formula; space group; case; method; result; observed
HfNiSi₂ (hafnium nickel silicide); Pmn2₁, orthorhombic; -; LDA (VWN); density of states within about 0.2 eV of the Fermi level 0.284 states/eV per atom; -
TiTaSi₄ (titanium tantalum silicide); Amm2, orthorhombic; -; PBEsol; "density 6.627 g/cm³; mean distance to the nearest neighbour 2.502 Å; lattice constant a 3.572 Å; lattice constant b 3.527 Å; lattice constant c 13.57 Å; mean distance from the Ta site to its 10 nearest neighbours 2.696 Å"; -
ScAlIn2O6; R3; -4.5% uniaxial strain along [0001]; PBEsol; mean transverse strain 1.071 %; -
WV2ReS8; Pmm2; -; r²SCAN+D3(BJ); calculated band gap 0.00 eV; -
HfZrN₂ (hafnium zirconium nitride); P4/mmm, tetragonal; biaxial ε∥ = +2%, (001) plane; PBEsol; "lattice constant a 3.264 Å; lattice constant c 4.500 Å; density 10.31 g/cm³; mean distance to the nearest neighbour 2.250 Å; shortest distance from N to its first shell of neighbours 2.250 Å; longest distance from N to its first shell of neighbours 2.308 Å"; -
Al₂AsP; R3m, rhombohedral; -; r²SCAN+D4; volume 21.5 Å³ per atom; -
GdRh2As2; P4/nmm; -; PBE+U; formation energy -0.86 eV per atom; -
BaCuCoAs₂ (barium copper cobalt arsenide); F222, orthorhombic; -; LDA; formation energy -0.55 eV per atom; -
CsKMnF6; F-43m; -; PBEsol+U; magnetic moment 0.33 μB per atom; -
Zn6SeTe5; P3m1; +2% uniaxial strain along [1-100]; PET-OMAD-S+D3(BJ) (machine-learned potential); "energy relative to the unstrained cell 2.120 meV/atom; uniaxial stress, positive in tension 1.300 GPa"; -
NaCuS (sodium copper sulfide); P4/nmm, tetragonal; -; LDA; "shear modulus (Hill average) 31.28 GPa; Young's modulus (Hill average) 80.36 GPa; elastic constant C11 123.1 GPa; elastic constant C12 24.66 GPa; elastic constant C13 42.06 GPa"; -
1T-TiTe2; P-3m1; -; LDA; volume 24.7 Å³ per atom; volume 26.76 Å³/atom (diffraction)